Hg3AsSe4I in P6_3mc, no. 186 by r2SCAN+rVV10 -> B_0 28 GPa
cementite-type Co3C by DFT-r2SCAN -> B_0 250 GPa [expt.: bulk modulus = 237 GPa (synchrotron XRD in a diamond anvil cell)]
Fe7Te2I10 in C2/m, no. 12 by r2SCAN+U+rVV10 -> B_0 18 GPa
Cu3Fe8AlO16 in P-4m2 by r2SCAN+U -> B_0 177 GPa
TaRe4C5 in Amm2, no. 38 by DFT-r2SCAN -> B_0 413 GPa
Zr3MnCuAs4 in P6_3mc, no. 186 by DFT-r2SCAN -> B_0 111 GPa
SrSi6 in Cmcm, no. 63 by DFT-r2SCAN -> B_0 82 GPa
V2NiIn5 in P4/mbm, no. 127 by DFT (LDA) -> B_0 107 GPa
La2FeGa6 in Fm-3m, no. 225 by DFT-PBEsol -> B_0 85 GPa
La2NiCoO6 in P2_1/c, no. 14 by r2SCAN+U -> B_0 166 GPa
Ca2CoO4 in Fddd by DFT-r2SCAN -> B_0 97 GPa
CaCrSb in P-62m, no. 189 by r2SCAN+rVV10 -> B_0 57 GPa